First-principles data

Q: What does PBEsol give for GdCoNi4 in Cmmm, No. 65 (+1.5% [100] uniaxial strain, lateral dimensions fixed)?
A: The net magnetic moment is 1.61 μB/atom.

Q: What does PBEsol give for CoAg in P4/mmm, No. 123?
A: The net magnetic moment is 0.89 μB/atom.

Task: estimate the PBE+U result for SrCa2Cr2O7 in Cmcm.
Answer: net magnetic moment 0.00 μB/atom

Q: What does PBEsol give for VCrN2 in Pmm2, No. 25 (lattice fixed to that of NbCrN2)?
A: The net magnetic moment is 0.08 μB/atom.

Task: estimate the PBE result for Ni20B6Sn3 in Fm-3m, No. 225.
Answer: net magnetic moment 0.00 μB/atom

Task: estimate the LDA (VWN) result for SmPd2Ga2 in I4/mmm, No. 139 (+2% (110) biaxial strain).
Answer: net magnetic moment 1.20 μB/atom

Q: What does PBE give for Mn4Co4Si3Ge in Pm, No. 6?
A: The net magnetic moment is 1.18 μB/atom.

Task: estimate the vdW-DF-cx result for K3MoF6 in Fm-3m, No. 225 (at 15 GPa).
Answer: net magnetic moment 0.30 μB/atom

Q: What does r2SCAN give for MnNi4Zn3O8 in C2/m, No. 12?
A: The net magnetic moment is 0.31 μB/atom.

Q: What does vdW-DF-C09 give for barringerite (Fe2P) (FM)?
A: The net magnetic moment is 0.93 μB/atom.
When Fe2P (hexagonal Fe2P type, P-62m) is measured, the saturation moment per atom is 0.9567 μB (magnetisation).

Task: estimate the LDA result for FeCoPdNi in Pmmm, No. 47.
Answer: net magnetic moment 1.35 μB/atom
Experiment gives Fe0.25Co0.25Ni0.25Pd0.25 (alloy, Fm-3m) a saturation moment per atom of 1.478 μB (magnetization isotherm at 50 K).

Q: What does LDA give for HfMo2ReS8 in P3m1, No. 156 (lattice fixed to that of TiMo2ReS8)?
A: The net magnetic moment is 0.04 μB/atom.